monoclinic ordered Ge$_{0.2}$Si$_{0.8}$ (C2/m) by PBE -> lattice parameter a 6.773 Å, b lattice parameter 3.912 Å, c-axis lattice parameter 16.10 Å
monoclinic MgCaC$_{2}$N$_{4}$ (C2/m), Sr replacing Ca, 1 out of 4 by PBEsol -> lattice parameter a 9.854 Å, b lattice parameter 3.480 Å, c-axis lattice parameter 6.097 Å, average bond length at the dopant site (6 nearest neighbors) 2.513 Å, ΔV$_{atom}$/V$_{atom}$ 2.413 %
WMoSi4 (Cmme) by PBEsol -> lattice parameter a 4.526 Å, b lattice parameter 7.827 Å, c-axis lattice parameter 9.056 Å, crystallographic density D$_{x}$ 8.120 g cm⁻³, average nearest-neighbour interatomic distance 2.591 Å, separation of the closest pair of atoms 2.583 Å
cubic Co (Fm-3m), Mn at a substitutional site, 1 out of 27 by PBEsol -> lattice parameter a 3.472 Å, average bond length at the dopant site (12 nearest neighbors) 2.483 Å, ΔV$_{atom}$/V$_{atom}$ 0.814 %
monoclinic ordered Zr$_{0.5}$Ti$_{0.5}$O$_{2}$ (C2/m) by PBEsol -> lattice parameter a 12.71 Å, b lattice parameter 3.866 Å, c-axis lattice parameter 6.766 Å, crystallographic density D$_{x}$ 4.245 g cm⁻³, average nearest-neighbour interatomic distance 1.909 Å, interaxial angle β in the conventional cell 107.1 degrees [lab value: Zr0.5Ti0.5O2 (orthorhombic, Pbcn): density = 5.06 g/cm³]
BN, Si replacing N in a sheet, 1 out of 16 by r2SCAN -> lattice parameter a 2.510 Å, thickness between the outermost atoms 1.814 Å, average bond length at the dopant site (3 nearest neighbors) 1.952 Å, relative change in area per atom 0.643 %
tetragonal ordered In$_{0.25}$Al$_{0.75}$As (P-4m2) by PBE -> lattice parameter a 4.130 Å, c-axis lattice parameter 11.69 Å
hexagonal NbSe$_{2}$ (P6$_{3}$/mmc) by PBE+D3(BJ) -> lattice parameter a 3.418 Å, c-axis lattice parameter 24.23 Å, crystallographic density D$_{x}$ 6.794 g cm⁻³, average nearest-neighbour interatomic distance 2.591 Å, mean interlayer distance 6.058 Å [lab value: a = 3.44, c = 25.24 Å (4H, phase reported at Nb excess x 0.05-0.17); NbSe2 (4H): density = 6.46 g/cm³]
SiGe (P1) by PBEsol -> lattice parameter a 6.461 Å, b lattice parameter 6.774 Å, c-axis lattice parameter 6.776 Å
SnSi5C3Ge3 (Pm) by PBE -> lattice parameter a 6.375 Å, b lattice parameter 3.575 Å, c-axis lattice parameter 8.599 Å, interaxial angle β in the conventional cell 90.83 degrees
Sb2Se3, sheet by PBE -> lattice parameter a 4.062 Å, b lattice parameter 7.041 Å, average nearest-neighbour interatomic distance 2.853 Å, thickness between the outermost atoms 6.899 Å, Se–neighbour distance averaged over the 3 closest atoms 2.881 Å
tetragonal Co$_{2}$BaAs$_{2}$ (I4/mmm) by PBEsol -> lattice parameter a 3.828 Å, c-axis lattice parameter 12.82 Å, crystallographic density D$_{x}$ 7.159 g cm⁻³, average nearest-neighbour interatomic distance 2.507 Å, separation of the closest pair of atoms 2.304 Å [lab value: a = 3.954, c = 12.641 Å (ThCr2Si2-type body-centered tetragonal, 300 K, powder XRD)]